Simulation summary

- LaFeO3 (Imma): DFT-PBE total magnetic moment per atom 0.61 μB/atom; vs observed: LaFeO3 (orthorhombic perovskite, Pnma): saturation moment per atom 0.0088 μB (single crystal, in a saturating field, weak ferromagnetic moment of canted antiferromagnet)
- R8 Si (R-3), -0.5% uniaxial strain along [0001]: SCC-DFTB (tight binding) cell volume per atom 18.1 A^3/atom; vs observed: unstrained Si (Fd-3m): volume 20.02 Å³/atom (diffraction)
- V5P4Br4 (Cm): DFT-PBEsol DOS within ~0.4 eV of E_F 0.598 states/eV per atom
- TaNbP2 (Pmm2): revPBE (remark: doubtful) DOS within ~0.2 eV of E_F 0.098 states/eV per atom